DFT results

| Compound | Space group | System | experiment | Functional | Remark | Result |
|---|---|---|---|---|---|---|
| RbTlCu4Cl4I2 | Pm | - | - | HSE06 hybrid DFT | - | ρ 4.595 g/cm3; mean nearest-neighbour (NN) spacing 2.558 Å; lattice parameter a 7.515 Å; unit-cell parameter b 5.478 Å; c-axis lattice parameter 8.839 Å; conventional-cell β 111.1 ° |
| Na3CrH6 | C2/m | -1.5% biaxial strain in the (001) plane | - | PBEsol+SOC | - | net spin moment 0.30 μB/atom |
| SrNiCuAu | Pm | - | - | r2SCAN meta-GGA | - | shortest Au–X distance (X in the first shell) 2.494 Å; longest Au–X distance (X = first-shell neighbor) 3.305 Å |
| InSiTe3 | P-31m | +4.5% shear strain between [11-20] and [1-100] | - | r2SCAN+D3(BJ) | - | median optical excitation energy 3.595 eV; ΔE vs. the undeformed cell 5.532 meV/atom; τ 1.256 GPa |
| lithium orthophosphate | P-43m | - | Li3PO4 (Pnma): volume 9.85 Å³/atom (diffraction) | vdW-DF2 | - | V/N 10.1 A^3/atom |
| BaMgSbH | P4/nmm | - | - | r2SCAN meta-GGA | - | harmonic average of the effective mass of holes over crystal directions 0.440 m_e; G_H 22.87 GPa; polycrystalline Young's modulus (Hill) 55.63 GPa; elastic stiffness coefficient c11 84.84 GPa; elastic stiffness coefficient c12 13.29 GPa |
| In4Al2P3Sb2As | R3 | -2.25% (10-10) biaxial strain | - | HSE06 hybrid DFT | - | c-axis lattice parameter 20.53 Å; ρ 4.880 g/cm3; mean nearest-neighbour (NN) spacing 2.518 Å; shortest Sb–X distance (X in the first shell) 2.614 Å; longest Sb–X distance (X = first-shell neighbor) 2.730 Å; out-of-plane strain normal to (10-10) 1.764 % |
| Zr5VC6 | C2/m | - | - | SevenNet-0 (machine-learned potential) | without LO-TO splitting | highest-frequency Γ mode without LO–TO splitting 669 cm⁻¹ |